Calculated properties

According to DFT-LDA, Rb2KCu3Sb2 in R-3m has a median energy of the optical transitions of 2.877 eV.
According to MS0, Ba2MgAs2 in Ibam (remark: doubtful: it includes the strain energy of another functional's geometry) has a formation energy of -1.16 eV per atom.
At the HSE06 hybrid DFT level, Hf2TaSnS8 in P3m1 shows a calculated band gap of 0.00 eV.
According to HSE06+D3, C6H12Bi2O8 in P-1 has a density of 3.124 g/cm³, a mean distance to the nearest neighbour of 1.195 Å, a lattice constant a of 5.016 Å, a lattice constant b of 7.136 Å, a lattice constant c of 10.42 Å and a mean distance from the Bi site to its first shell of neighbours of 1.790 Å.
According to DFT-LDA, MoPdPt in Cmmm has a calculated band gap of 0.00 eV.
According to DD-RSH-CAM, C16H22Br6F2N2Sn in P-1 has a calculated band gap of 4.11 eV. Experimentally, it has an optical gap of 2.58 eV.
At the r2SCAN+rVV10 level, MgMnCoPt in P-42m (+2% biaxial strain in the (100) plane) shows a density of states within about 0.4 eV of the Fermi level of 0.632 states/eV per atom, a spin polarisation near the Fermi level of -40.36 % and a largest spin moment on one atom of 3.769 μB.
According to r2SCAN meta-GGA, BaAlTe2F in P4/mmm has a volume of 26.1 Å³ per atom.
According to HSE06 hybrid DFT, Ti2Au2AlTl in P-4m2 has an elastic constant C33 of 170.2 GPa, an elastic constant C44 of 61.47 GPa, a Poisson's ratio (Hill average) of 0.323, a longitudinal speed of sound in a polycrystal of 4.348 km/s, a transverse speed of sound in a polycrystal of 2.221 km/s and an elastic Debye temperature of 273.9 K.
According to GGA-PBEsol, HfNbCGe in P-3m1 has a density of states within about 0.2 eV of the Fermi level of 0.362 states/eV per atom.
At the GGA-PBEsol level, CdGa4As4Se in R3m (uniaxial [11-20] strain of +3%, laterally clamped) (remark: doubtful: the gap is so narrow that the bands may be crossed or inverted) shows a calculated band gap of 0.05 eV.
According to DFT-LDA, HgIn4Sb4Te in R3m (remark: doubtful: it includes the strain energy of another functional's geometry) has a formation energy of -0.09 eV per atom.
According to HSE06 hybrid DFT, PtVMoSe6 in Cm (remark: doubtful: it includes the strain energy of another functional's geometry) has a formation energy of -0.58 eV per atom.
According to PET-MAD-S 1.6 (machine-learned potential), Cu4Zn5 in I4/mmm ((001)-plane biaxial strain: -1%) (remark: doubtful: it relaxed to a cell whose proportions differ from the given one's by over 8%) has a volume of 12.5 Å³ per atom.
According to GGA-PBEsol, Ba3CaAg4Se2Te2F4 in I4mm has a volume of 22.1 Å³ per atom.
At the GW (G0W0@HSE06) level, orpiment (As2S3) in P2_1/c (uniaxial [001] strain of -3.6%, laterally clamped) shows a calculated smallest direct gap of 3.164 eV. As measured, unstrained As2S3 (phase not stated) has a smallest direct gap of 2.8 eV (single crystal, absorption).
According to DFT-LDA, MnRhNiAl in Pmmm has a formation energy of -0.40 eV per atom.
According to HSE06 hybrid DFT, CuAlSe2 in Pmn2_1 has a calculated band gap of 0.86 eV. Measurements on CuAlSe2 (I-42d) find a band gap of 2.67 eV (direct).
At the PET-OMat-S (machine-learned potential) level, Ti2FePd9 in P4/mmm shows an elastic constant C44 of 104.6 GPa, a Poisson's ratio (Hill average) of 0.300, a longitudinal speed of sound in a polycrystal of 5.167 km/s, a transverse speed of sound in a polycrystal of 2.760 km/s and an elastic Debye temperature of 372.5 K.
According to r2SCAN+SOC, ZrPt2Ga in P42/mmc has a volume of 16.6 Å³ per atom.
According to MACE-MPA-0+D3(BJ) (machine-learned potential), CO2 in P42/mnm (remark: doubtful: it relaxed to a cell whose proportions differ from the given one's by over 8%) has a lowest optical phonon at the zone centre (negative if imaginary) of 70.29 cm⁻¹.
At the GGA-PBEsol level, Sc2PBi in P6_3/mmc shows a formation energy of -1.15 eV per atom.
At the GGA-PBEsol level, MnPt4Fe5 in P4/m shows a spin polarisation near the Fermi level of -34.81 %.
According to r2SCAN+D3(BJ), C5H4O3 in P2_1/c (pressure: 4 GPa) has an electron effective mass of 2.32 electron masses.